DFT results

Calculations on a sheet of SnScSbTe4 with DFT-LDA yield a theoretical band gap of 0.53 eV.

With DFT (PBE), we obtain for AlZnCuMn (P4mm) ([100]–[001] shear strain: +2.25%) a theoretical band gap of 0.00 eV.

Calculations on In2Al3P3As2 (R3m) (+2.4% biaxial strain in the (0001) plane) with HSE06+D3(BJ) yield a theoretical band gap of 2.04 eV.

With vdW-DF-C09, we obtain for Zn₂MgO₃ (I4̄m2) (+1.2% (001) biaxial strain) a theoretical band gap of 1.50 eV. In the lab, Zn2MgO3 (alloy, P63mc) shows a band gap of 3.99 eV (film, optical transmission).